Calculated properties

| formula | symmetry | system | functional | remark | result | expt. |
|---|---|---|---|---|---|---|
| antimony sesquioxide | Pccn, orthorhombic | - | DFT-PBEsol | - | longest Sb bond length in the first coordination shell 2.064 Å | - |
| ordered Hg<sub>0.5</sub>Cd<sub>0.5</sub>S | P6<sub>3</sub>mc, hexagonal | sheared by +2.25% between the [0001] and [11-20] axes | DFT-PBEsol | - | elastic strain energy 0.543 meV/atom; shear component of the stress tensor 0.310 GPa | - |
| GeBi<sub>3</sub>SbTe<sub>7</sub> | P3m1, trigonal | - | rev-vdW-DF2 | - | a-axis lattice constant 4.364 Å; c-axis lattice parameter 23.96 Å; ρ 7.205 g/cm³; mean distance to the closest neighbouring atom 3.065 Å; minimum first-shell distance around Sb 3.027 Å; longest Sb bond length in the first coordination shell 3.207 Å | - |
| Ga<sub>2</sub>AlAs<sub>3</sub> | P3m1, trigonal | constrained to the Ga<sub>2</sub>AlP<sub>3</sub> lattice | DFT-HSE06 | - | theoretical minimum direct energy gap 2.559 eV | - |
| Zr2Ti2CN3 | R-3m | - | MACE-MPA-0 (machine-learned potential) | - | VRH shear modulus G 152.2 GPa; VRH Young's modulus 381.4 GPa; second-order elastic constant C<sub>11</sub> 447.6 GPa; second-order elastic constant C<sub>12</sub> 144.5 GPa; second-order elastic constant C<sub>13</sub> 172.0 GPa; second-order elastic constant C<sub>33</sub> 449.8 GPa | - |
| ordered W<sub>0.5</sub>Mo<sub>0.5</sub>SSe | P3m1, trigonal | +0.75% isotropic strain within the (0001) plane | vdW-DF-C09 | doubtful: it includes the strain energy of another functional's geometry | elastic strain energy -0.411 meV/atom | - |
| WFePtNi | P4mm | - | PET-OMat-S (machine-learned potential) | - | volume per atom 13.7 A^3/atom | - |
| manganese monotelluride | Fm-3m, cubic | - | DFT-r2SCAN | not the ground state | magnetization M 2.49 Bohr magnetons per atom | - |
| BIT | C2/m, monoclinic | -0.8% isotropic strain within the (001) plane | DFT-r2SCAN | - | theoretical band gap 2.17 eV | unstrained Bi4Ti3O12 (phase not stated): band gap 2.9 eV |
| GaAl<sub>2</sub>NP<sub>2</sub> | P3m1, trigonal | - | PET-MAD-S 1.6 (machine-learned potential) | - | second-order elastic constant C<sub>44</sub> 52.35 GPa | - |
| CoFe<sub>3</sub> | P4/mmm, tetragonal | -0.75% isotropic strain within the (001) plane | DFT-PBEsol | - | magnetization M 2.27 Bohr magnetons per atom | unstrained Fe0.75Co0.25 (alloy, Im-3m): saturation moment per atom 2.45 μB (magnetization) |
| bismuth iron oxide | R3m, rhombohedral | at p = 16 GPa | PET-OMat-S (machine-learned potential) | - | volume per atom 10.9 A^3/atom | BiFeO3 (R3c) at ambient pressure: volume 12.36 Å³/atom (296 K, diffraction) |
| AuTlO<sub>2</sub> | R-3m, rhombohedral | - | DFT-PBEsol | - | ρ 12.71 g/cm³; mean distance to the closest neighbouring atom 2.371 Å; a-axis lattice constant 3.354 Å; c-axis lattice parameter 17.44 Å; average nearest-neighbor distance at the 6-coordinate Au site 2.535 Å | - |
| wurtzite lithium fluoride | P6<sub>3</sub>mc, hexagonal | - | DFT-r2SCAN | - | theoretical band gap 8.53 eV | LiF (rock salt, Fm-3m): band gap 13.7 eV (mostly low-temperature values) |
| ordered In<sub>0.5</sub>Ga<sub>0.5</sub>Se | I222, orthorhombic | - | DFT-PBE | - | ρ 5.353 g/cm³; mean distance to the closest neighbouring atom 2.700 Å; a-axis lattice constant 6.607 Å; unit-cell edge length b 7.978 Å; c-axis lattice parameter 8.063 Å; average nearest-neighbor distance at the 2-coordinate Se site 2.554 Å | - |
| TeSe<sub>3</sub> | P4/mmm, tetragonal | under uniaxial strain of -0.8% in the [001] direction | DFT (LDA) | - | average electron speed at the Fermi level 13.01 10⁵ m/s; elastic strain energy 0.889 meV/atom; axial stress under uniaxial loading (tensile positive) -1.230 GPa | - |
| ordered Sc<sub>0.6</sub>In<sub>0.2</sub>Al<sub>0.2</sub>N | R3m, rhombohedral | - | DFT-PBEsol | - | direction-averaged hole mass m<sub>h</sub> (harmonic mean) 0.592 m₀ | - |
| In<sub>2</sub>Ga<sub>3</sub>As<sub>3</sub>Bi<sub>2</sub> | R3m, rhombohedral | - | MS2 | - | N(E) within ~0.2 eV of E<sub>F</sub> 0.152 states/eV per atom | - |
| SnSi3O8 | C2 | - | SevenNet-l3i5 (machine-learned potential) | without LO-TO splitting | highest-frequency Γ mode without LO–TO splitting 1152 1/cm | - |
| Si<sub>2</sub>GeO<sub>6</sub> | C222, orthorhombic | -2.4% biaxial strain in (001), no Poisson relaxation | DFT-PBEsol | - | theoretical minimum direct energy gap 4.790 eV | - |
| ReO3-type scandium(III) fluoride | - | - | HSEsol | - | theoretical band gap 8.59 eV | - |
| Hg<sub>2</sub>CdSTe<sub>2</sub> | Imm2, orthorhombic | - | DFT-PBEsol | - | volume per atom 31.2 A^3/atom | - |
| Ge<sub>5</sub>C | P3m1, trigonal | - | DFT-r2SCAN | - | ρ 5.402 g/cm³; mean distance to the closest neighbouring atom 2.226 Å; a-axis lattice constant 3.780 Å; c-axis lattice parameter 9.320 Å; average nearest-neighbor distance at the 4-coordinate C site 2.191 Å | - |
| ordered YSc<sub>0.5</sub>In<sub>0.5</sub>N<sub>2</sub> | P2/m, monoclinic | -0.5% isotropic strain within the (010) plane | MACE-MPA-0+D3(BJ) (machine-learned potential) | without LO-TO splitting | highest-frequency Γ mode without LO–TO splitting 578 1/cm | - |
| AgInI<sub>2</sub> | - | nanosheet, uniaxial strain of +0.8% parallel to the shortest primitive vector | DFT-PBE | - | CBM depth below vacuum 3.45 eV | - |
| WSSe | P-6m2 | at 4.5 GPa | HSE06@PBE | - | theoretical band gap 0.75 eV | WSSe (P3m1): optical gap 1.84 eV (film, 1 layer, photoluminescence band centre) |
| InAl<sub>5</sub>As<sub>6</sub> | P31m, trigonal | - | DFT-PBE | without LO-TO splitting | highest-frequency Γ mode without LO–TO splitting 348 1/cm | - |
| wurtzite magnesium telluride | P6<sub>3</sub>mc, hexagonal | +1.2% isotropic strain within the (0001) plane | DFT-PBE | - | volume per atom 34.9 A^3/atom | unstrained MgTe (P63mc): volume 33.00 Å³/atom (diffraction) |
| VSnTe<sub>4</sub> | P2/m, monoclinic | - | DFT-PBE | doubtful: it includes the strain energy of another functional's geometry | heat of formation -0.17 eV atom⁻¹ | - |
| CoNiGe<sub>4</sub> | R-3m, rhombohedral | uniaxially strained by +1% along [0001], zero transverse strain | DFT (LDA) | - | N(E) within ~0.2 eV of E<sub>F</sub> 0.325 states/eV per atom; elastic strain energy 0.962 meV/atom; axial stress under uniaxial loading (tensile positive) 1.899 GPa | - |
| CdI2-type hafnium(IV) sulfide | - | -1.5% isotropic strain within the (0001) plane | PBE+D3(BJ) | - | volume per atom 21.0 A^3/atom | - |
| PbZn<sub>2</sub>SeTe<sub>2</sub> | Cm, monoclinic | - | SevenNet-0 (machine-learned potential) | - | K<sub>0</sub> 27 GPa | - |